{"compound": "Co2N (dicobalt nitride)", "space_group": "Pbcn, #60", "method": "MACE-MPA-0 (machine-learned potential)", "ΔEf [eV atom⁻¹]": 0.05}
{"compound": "Cs2CeCl6 (cesium hexachlorocerate(IV))", "space_group": "P-3m1, #164", "method": "r²SCAN", "ΔEf [eV atom⁻¹]": -2.35, "experiment": "Cs2CeCl6 (phase not stated): formation enthalpy = -1974.1 kJ/mol, or -2.2733 eV/atom (298 K)"}
{"compound": "Mg4S2SeTe", "space_group": "P4/mmm, #123", "method": "GGA-PBEsol", "ΔEf [eV atom⁻¹]": -1.18}
{"compound": "SrCa2In2As4", "space_group": "P1, #1", "system": "P1 ordering", "method": "LDA", "remark": "doubtful: it includes the strain energy of another functional's geometry", "ΔEf [eV atom⁻¹]": -0.81}
{"compound": "Ba4CuO5", "space_group": "I4/m, #87", "method": "r²SCAN", "ΔEf [eV atom⁻¹]": -2.21}
{"compound": "K2Li2SrP2", "space_group": "R-3m, #166", "method": "rSCAN", "remark": "doubtful: it includes the strain energy of another functional's geometry", "ΔEf [eV atom⁻¹]": -0.72}
{"compound": "Sc2PtAl4Ge2", "space_group": "I4/mmm, #139", "method": "OFR2", "remark": "doubtful: it includes the strain energy of another functional's geometry", "ΔEf [eV atom⁻¹]": -0.70}
{"compound": "Co3Ni2Cu2", "space_group": "R3m, #160", "method": "GGA-PBEsol", "ΔEf [eV atom⁻¹]": 0.04}
{"compound": "KAuCl4 (potassium tetrachloroaurate)", "space_group": "C2/c, #15", "method": "LDA", "remark": "doubtful: it includes the strain energy of another functional's geometry", "ΔEf [eV atom⁻¹]": -1.08, "experiment": "KAuCl4 (P21/c): formation enthalpy = -609 kJ/mol, or -1.052 eV/atom (isoperibol solution calorimetry)"}
{"compound": "BeAg2GeTe3S", "space_group": "P1", "method": "GGA-PBEsol", "ΔEf [eV atom⁻¹]": -0.18}
{"compound": "ZrNiPdSi2", "space_group": "I-4m2, #119", "method": "TM", "ΔEf [eV atom⁻¹]": -0.87}
{"compound": "spinel Co3Se4", "space_group": "Fd-3m", "method": "MS2", "remark": "doubtful: it includes the strain energy of another functional's geometry", "ΔEf [eV atom⁻¹]": -0.36, "experiment": "Co0.75Se (alloy, γ): formation enthalpy = -54.5 kJ/mol (298.15 K, recalculated from 700 K with estimated heat capacity, electrochemical cell EMF)"}
{"compound": "Zr6AlGa2N3", "space_group": "C2/m, #12", "method": "r²SCAN", "ΔEf [eV atom⁻¹]": -1.20}
{"compound": "Rh3Ni2Cu", "space_group": "P3m1, #156", "method": "r²SCAN", "ΔEf [eV atom⁻¹]": 0.08}
{"compound": "UCu2Sn2", "space_group": "P4/nmm", "method": "HSE", "remark": "doubtful: it includes the strain energy of another functional's geometry", "ΔEf [eV atom⁻¹]": -0.32}
{"compound": "stannite-type Cu2HgSnS4", "method": "PBEsol+D3(BJ)", "remark": "doubtful: it includes the strain energy of another functional's geometry", "ΔEf [eV atom⁻¹]": -0.39}
{"compound": "LiIrNiGa", "space_group": "F-43m, #216", "method": "HSE", "ΔEf [eV atom⁻¹]": -0.45}
{"compound": "WVTe4", "space_group": "Cm, #8", "method": "HSE", "remark": "doubtful: it includes the strain energy of another functional's geometry", "ΔEf [eV atom⁻¹]": -0.25}
{"compound": "La2S2HF", "space_group": "Ama2, #40", "method": "r2SCAN+SOC", "remark": "doubtful: it includes the strain energy of another functional's geometry", "ΔEf [eV atom⁻¹]": -2.65}
{"compound": "Fe2NiAlC", "space_group": "P4/mmm, #123", "method": "GGA-PBEsol", "ΔEf [eV atom⁻¹]": -0.24}
{"compound": "ZnMn4Se2Te3", "space_group": "I-4m2, #119", "method": "GGA-PBEsol", "ΔEf [eV atom⁻¹]": -0.09}
{"compound": "Au3AlSbAs", "space_group": "P21/m, #11", "method": "r²SCAN", "remark": "doubtful: it includes the strain energy of another functional's geometry", "ΔEf [eV atom⁻¹]": -0.04}
{"compound": "W2IrRh3Al2", "space_group": "Cmmm, #65", "method": "OFR2", "remark": "doubtful: it includes the strain energy of another functional's geometry", "ΔEf [eV atom⁻¹]": -0.61}
{"compound": "BaAsBS4", "space_group": "C2/m, #12", "method": "GGA-PBEsol", "ΔEf [eV atom⁻¹]": -0.89}
{"compound": "C3H3ClN2O3", "space_group": "P21/m", "method": "HSE06+D3(BJ)", "remark": "doubtful: it includes the strain energy of another functional's geometry", "ΔEf [eV atom⁻¹]": -0.13}
{"compound": "RuFe3Zn4", "space_group": "P4/mmm, #123", "method": "PET-OMat-S (machine-learned potential)", "ΔEf [eV atom⁻¹]": 0.10}
{"compound": "HfTi3Se8", "space_group": "C2/m, #12", "method": "GGA-PBEsol", "ΔEf [eV atom⁻¹]": -1.05}
{"compound": "Na2MgHgF6", "space_group": "R3, #146", "system": "R3-type order, 46% pairs of dissimilar atoms", "method": "GGA-PBEsol", "ΔEf [eV atom⁻¹]": -2.56}
{"compound": "Sc4AuCu2Zn", "space_group": "R-3m", "method": "r2SCAN+SOC", "ΔEf [eV atom⁻¹]": -0.49}
{"compound": "Sn2In2Te5", "space_group": "P-3m1", "method": "vdW-DF2", "ΔEf [eV atom⁻¹]": -0.30}
{"compound": "SrPt2P2", "space_group": "I4/mmm, #139", "method": "WC", "remark": "doubtful: it includes the strain energy of another functional's geometry", "ΔEf [eV atom⁻¹]": -0.77}
{"compound": "Ca4Cd2As2BiSb", "space_group": "Cm", "method": "GGA-PBEsol", "ΔEf [eV atom⁻¹]": -0.84}